Simulation summary

Within DFT (r2SCAN), YScCu6 [P4/mmm] is found to have an atomic volume of 15 Å3/atom.

Within hybrid DFT (HSE06), BeCd3SeTe3 [#25] is found to have a lowest zone-centre optic mode frequency (negative when imaginary) of 39.81 1/cm.

Within rVV10, At4Cl3FSr4 [#121] is found to have an effective mass of electrons of 0.22 m₀.

Within hybrid DFT (HSE06), As2Ga3In3P2Sb2 [#8] is found to have an atomic volume of 27 Å3/atom.

Within GAM, the potassium copper phosphide K3Cu3P2 [#166] is found to have a mean electronic dielectric constant ε_∞ of 6.314 and a mean long-wavelength refractive index of 2.513.

L12 FePt3 [Pm-3m] was studied in hybrid DFT (HSE06) (remark: not the ground state), where its net spin moment equals 1.3 Bohr magnetons per atom. In the lab, Fe0.25Pt0.75 (alloy, Fm-3m) shows a saturation moment per atom of 0.94 μB (4.2 K, magnetization).

the potassium sodium tantalum oxide KNaTa2O6 [#225] was studied in LMBJ (remark: doubtful), where its effective mass of electrons equals 0.54 m₀.

GeSi4 [#12] was studied in PET-OMat-S (machine-learned potential), where its atomic volume equals 21 Å3/atom.

intermetallic Ga2Al [#12] was studied in hybrid DFT (HSE06), where its density of states within about 0.2 eV of the Fermi energy equals 0.306 states/eV per atom and its Fermi-surface average of v_F equals 13.94 10⁵ m/s.

Within DFT (r2SCAN), Ge3Si [R3m] is found to have a ΔE_f of 0.0 eV per atom.

MgSe3Te2Zn4 [#160] was studied in DFT (r2SCAN) (remark: without LO-TO splitting), where its highest Γ-point phonon frequency equals 288 1/cm.

the calcium zirconium titanium nitride Ca2ZrTiN4 [#99] was studied in vdW-DF-cx, where its theoretical VBM–CBM gap equals 1.0 eV.

the magnesium mercury zinc selenide MgHgZnSe3 [#156] was studied in AM05, where its ΔE_f equals -0.7 eV per atom.

HfPt3S8 [P-3m1] was studied in r2SCAN+D3(BJ), where its lowest zone-centre optic mode frequency (negative when imaginary) equals 21.55 1/cm.

Within PBEsol+D3(BJ), 2H-aluminum phosphide is found to have a theoretical VBM–CBM gap of 1.8 eV. Experiment gives AlP (F-43m) a band gap of 2.45 eV (300 K, indirect absorption edge).

Within DFT (r2SCAN), PSiTa [#129] is found to have a phonon-limited basal-plane resistivity at 300 K of 39.11 μΩ-cm, a ρ_c (phonon-limited, 300 K) of 54.35 μΩ-cm, a dimensionless electron–phonon coupling λ_el-ph of 0.283 and a mean free path of electrons at 300 K of 8.269 nm.

Within DFT (LDA), BrTeY [#59] (+2% biaxial strain in the (001) plane, other dimensions held) is found to have a theoretical VBM–CBM gap of 1.4 eV.

Zr2Co2Ag [C2/m] was studied in DFT (PBEsol) (remark: doubtful: two programs disagree under PBEsol), where its highest spin moment of any atom equals 0.226 μB.

CuFSeSr [#129] was studied in AM05, where its lowest zone-centre optic mode frequency (negative when imaginary) equals 45.79 1/cm.

As [R-3m] was studied in rVV10, where its atomic volume equals 29 Å3/atom. Experimentally, As (Cmce) has a volume of 22.43 Å³/atom (diffraction).

Within TPSS, the hafnium vanadium carbide HfV2C2 [#166] is found to have a density of states within about 0.2 eV of the Fermi energy of 0.422 states/eV per atom.

CGe3Si2SnZr [#8] was studied in DFT (PBEsol), where its bulk modulus B_0 equals 81 GPa.

Within PET-MAD-S 1.6 (machine-learned potential), the beryllium zinc sulfide BeZn5S6 [#156] is found to have a ΔE_f of -1.0 eV per atom.

Within hybrid DFT (HSE06), 2H-gold (remark: doubtful) is found to have a Fermi-surface average of v_F of 14.27 10⁵ m/s.